Calculated properties

Compound & Symmetry & Theory & Shear modulus μ [GPa] & Tensile modulus [GPa] & expt. \\
\hline
Sc6Ga2N & Fm-3m & r2SCAN & 48 & 120 & - \\
BiNbO4 (bismuth niobate) & Cc & r2SCAN & 20 & 46 & - \\
CrCoGa4 & P4/mmm & r2SCAN & 60 & 149 & - \\
GaV2O4 & P2/c & r2SCAN+U & 78 & 206 & - \\
SrSnGe3 & R-3m & r2SCAN+rVV10 & 32 & 80 & - \\
stannite CuZn2InS4 & - & r2SCAN & 31 & 83 & - \\
hexagonal zinc telluride & P6_3mc & r2SCAN+rVV10 & 25 & 64 & ZnTe (F-43m): shear modulus 23.5 GPa, Young's modulus 61 GPa (literature aggregate value) \\
Zr7N8 & Cmcm & r2SCAN & 136.2 & 344 & - \\
Fe2O(O2)2 & Imm2 & r2SCAN+U & 47 & 125 & - \\
Ti5Si3 (pentatitanium trisilicide) & I4/mcm & r2SCAN & 81.7 & 207 & Ti5Si3 (P63/mcm): shear modulus 96 GPa (single crystal, Hill average of elastic constants measured by resonance), Young's modulus 268 GPa (nanoindentation) \\
ZrMnGe & Pnma & r2SCAN & 86 & 208 & - \\
Nb3Te4 & P6_3/m & r2SCAN+rVV10 & 41 & 102 & - \\
Lu2Fe3Ru & P6_3/mmc & r2SCAN & 48 & 127 & - \\
MnNiAl2 & P4/mmm & r2SCAN & 77 & 188 & - \\
MgFe4O5 & C2/m & r2SCAN+U & 71 & 186 & - \\
B2O3 (boron oxide) & Cc & r2SCAN & 168 & 390 & B2O3 (amorphous): shear modulus 6.9 GPa, Young's modulus 17 GPa \\